Simulation summary

Within SG4, rhombohedral AuVS2 (space group R-3m, no. 166) (at a pressure of 15 GPa) is found to have a volume of 14 Å³/atom. In the lab, AuVS2 (P63/mmc) at ambient pressure shows a volume of 16.49 Å³/atom (diffraction). Within DFT (PBEsol), D019 Ti3Sn (space group P6_3/mmc, no. 194) is found to have a volume of 17 Å³/atom. Within DFT (PBEsol), L12 LaSn3 (space group Pm-3m) is found to have a volume of 27 Å³/atom. Experiment gives LaSn3 (Pm-3m) a volume of 27.17 Å³/atom (diffraction). monoclinic C4H3Cl2NS (space group P2_1/c, no. 14) (at a pressure of 1.5 GPa) was studied in DFT-LDA, where its volume equals 12 Å³/atom. Experiment gives C4H3Cl2NS (P21/c) at ambient pressure a volume of 15.05 Å³/atom (293 K, diffraction). Within DFT-LDA, Rb2AgCoCl6 (space group P-3m1) is found to have a volume of 24 Å³/atom. Within SevenNet-0 (machine-learned potential), Pd2Rh2Cu (space group Cmcm) is found to have a volume of 14 Å³/atom. Within vdW-DF2, ZrNi2Cd3 (space group P6/mmm) is found to have a volume of 20 Å³/atom. rhombohedral FeInF6 (space group R-3m, no. 166) was studied in DFT (PBEsol) (remark: not the ground state; doubtful), where its volume equals 11 Å³/atom.